formula & space group & case & theory & remark & result & observed \\
\hline
PSeCl & P21/m & on the lattice of AsSeCl & r²SCAN+D3(BJ) & - & optical transition energy (median) 4.053 eV & - \\
AgZnAlSe3 & Cc & - & GAM & doubtful: it includes the strain energy of another functional's geometry & ΔEf -0.33 eV atom⁻¹ & - \\
AlB2N2Sb & P3m1 & - & GGA-PBEsol & - & density of states within about 0.2 eV of the Fermi energy 0.179 states/eV per atom & - \\
CaPdCu & Imma & - & r²SCAN & - & density of states within about 0.2 eV of the Fermi energy 0.281 states/eV per atom & - \\
silica & P6322 & -1.6% uniaxial strain parallel to [0001] & r²SCAN & - & me* 0.58 m₀ & SiO2 (amorphous): electron mass 0.5 m_e (film, tunnelling effective mass, thermally grown thin oxide, Fowler-Nordheim tunnelling) \\
CaNi2As2 & P4/nmm & ε_biax = -4.5% in the (001) plane, all other strains zero & GGA-PBEsol & - & total energy per atom referenced to zero strain 55.18 meV/atom; mean in-plane stress (negative in compression) -13.47 GPa & - \\
Co2B & I4/mcm & - & AM05 & - & net magnetization 0.64 μB per atom & saturation moment per atom 0.507 μB (printed per 3d atom) \\
lithium niobate-type magnesium titanate & - & +2.25% uniaxial deformation along [1-100], cell otherwise fixed & SevenNet-0 (machine-learned potential) & - & total energy per atom referenced to zero strain 4.372 meV/atom; uniaxial stress σ (positive in tension) 5.802 GPa & - \\
C12H10O2 & P21/c & - & rVV10 & - & cell volume per atom 9.8 Å3/atom & volume 10.25 Å³/atom (150 K, diffraction) \\
AsSbSeTe2 & C2 & - & SevenNet-l3i5 (machine-learned potential) & doubtful: it relaxed to a cell whose proportions differ from the given one's by over 8% & ΔEf -0.06 eV atom⁻¹ & - \\
CHN & I4mm & at 2 GPa & rev-vdW-DF2 & - & E_onset (α = 10 μm⁻¹) 6.099 eV; 589 nm reflectivity 7.590 %; index of refraction at 589 nm 1.760; absorption index k at 589 nm 0.000; index of refraction at 193 nm 2.662; absorption index k at 193 nm 0.369 & - \\
USiS & P4/nmm & +1.6% biaxial strain in the (001) plane & PET-OMat-S (machine-learned potential) & - & cell volume per atom 19.2 Å3/atom & unstrained USiS (P4/nmm): volume 19.59 Å³/atom (diffraction) \\
NbWS2Se2 & Pm & -0.8% (001) biaxial strain & r²SCAN+D3(BJ) & - & unit cell dimension a 5.687 angstrom; unit cell dimension b 3.280 angstrom; lattice parameter c 12.67 angstrom; mass density 7.012 g cm⁻³; average distance from each atom to its closest neighbor 2.467 angstrom; shortest S–neighbor distance in the first coordination shell 2.414 angstrom & - \\
ordered W0.5Mo0.5S0.5SeTe0.5 & P3m1 & +1% (0001) biaxial strain & r²SCAN+rVV10 & - & computed E_gap 0.00 eV & - \\
Ca2HfBiO6 & R3 & - & SevenNet-l3i5 (machine-learned potential) & - & ΔEf -2.59 eV atom⁻¹ & - \\
CdIn2SiO6 & R3 & R3 configuration, 38% heteroatomic pairs & r²SCAN & - & ΔEf -1.95 eV atom⁻¹ & - \\